When ZrSiO4 (I41/a) is measured, the volume is 10.09 Å³/atom (diffraction). Calculations on reidite (zirconium orthosilicate) (I4_1/a) with DFT-PBEsol yield an atomic volume of 10 Å³/atom.
Calculations on Pb8Te3SeH8 (C2/m) with DFT-PBEsol yield an electronic density of states near the Fermi level (within about 0.4 eV) of 0.170 states/eV per atom.
With DFT-PBEsol, we obtain for Cu2NiSn3 (Cmmm) an electronic density of states near the Fermi level (within about 0.2 eV) of 0.414 states/eV per atom, an isotropic shear modulus μ (Hill approximation) of 35.85 GPa, an aggregate Young's modulus Y (VRH) of 96.05 GPa, a Poisson's ratio ν_H in the Hill approximation of 0.340, a longitudinal wave speed c_L in a polycrystal of 4.203 km/s and a transverse acoustic velocity v_T in polycrystalline form of 2.071 km/s.
Calculations on Sn4Si7C (P3m1) with vdW-DF yield an electronic density of states near the Fermi level (within about 0.4 eV) of 0.128 states/eV per atom.